Computed values

ordered Sb2Se0.5Te2.5 (Cm, #8) by PET-MAD-S 1.6+D3(BJ) (machine-learned potential) -> formation enthalpy -0.13 eV/atom
Cr3La2O9Y (P63cm, #185) by PBE+U -> formation enthalpy -2.98 eV/atom
wurtzite InSb by LDA -> formation enthalpy -0.08 eV/atom; vs observed: InSb (F-43m): formation enthalpy -30.5 kJ/mol
ordered In0.8Ga0.2P (Cm, #8) by LDA -> formation enthalpy -0.25 eV/atom
CdO6Rb2Se2 (R-3m, #166) by LDA -> formation enthalpy -1.56 eV/atom
ordered PbS0.5Se0.5 (C2/m, #12) by PBEsol -> formation enthalpy -0.56 eV/atom
F6FeLiPd (P-31c, #163) by PBE+U -> formation enthalpy -2.37 eV/atom
CoFeNi2 (Fm-3m, #225) by MACE-MPA-0 (machine-learned potential) -> formation enthalpy 0.09 eV/atom
NbSeTe (P-3m1) by r2SCAN (remark: doubtful: it includes the strain energy of another functional's geometry) -> formation enthalpy -0.73 eV/atom
Co3Ga2Mn3 (R-3m, #166) by PBE (remark: doubtful) -> formation enthalpy -0.12 eV/atom
Hf2O5Rb2 (P4/mmm, #123) by revTPSS (remark: doubtful: it includes the strain energy of another functional's geometry) -> formation enthalpy -2.74 eV/atom
In2GaP2As (Imm2) by r2SCAN -> formation enthalpy -0.41 eV/atom
CPb3Si2 (I-4m2, #119) by SevenNet-l3i5 (machine-learned potential) -> formation enthalpy 0.93 eV/atom
BaO2Ti (R3m, #160) by PBE -> formation enthalpy -2.10 eV/atom
TiTaC2 (Pmm2) by PBE (remark: doubtful: it includes the strain energy of another functional's geometry) -> formation enthalpy -0.19 eV/atom
AgCu5Sn2 (Pm, #6) by rSCAN (remark: doubtful: it includes the strain energy of another functional's geometry) -> formation enthalpy 0.08 eV/atom
CuSbPI (P3m1) by PBE+D3(BJ) -> formation enthalpy -0.05 eV/atom
GeSeSr4Te4 (R3m, #160) by PW91 -> formation enthalpy -1.54 eV/atom
4H-CSi (P63mc, #186), initial space group P63mc, form 1 by MACE-MPA-0 (machine-learned potential) -> formation enthalpy -0.28 eV/atom; vs observed: formation enthalpy -66.6 kJ/mol (4H)
CGe4Si3 (P3m1, #156) by PET-MAD-S 1.6 (machine-learned potential) -> formation enthalpy 0.32 eV/atom
BaNiO3Rb (Cmce, #64) by PBE+U -> formation enthalpy -1.85 eV/atom
MnP-type IrSi (Pnma) by r2SCAN (remark: doubtful: it includes the strain energy of another functional's geometry) -> formation enthalpy -0.73 eV/atom; vs observed: formation enthalpy -0.6675 eV/atom (powder, high-temperature direct synthesis calorimetry)
Sr2TiRuO6 (I4/m) by PBE -> formation enthalpy -2.47 eV/atom
Co2Fe5MnPt2 (P4/mmm, #123) by PET-OMat-S (machine-learned potential) -> formation enthalpy -0.05 eV/atom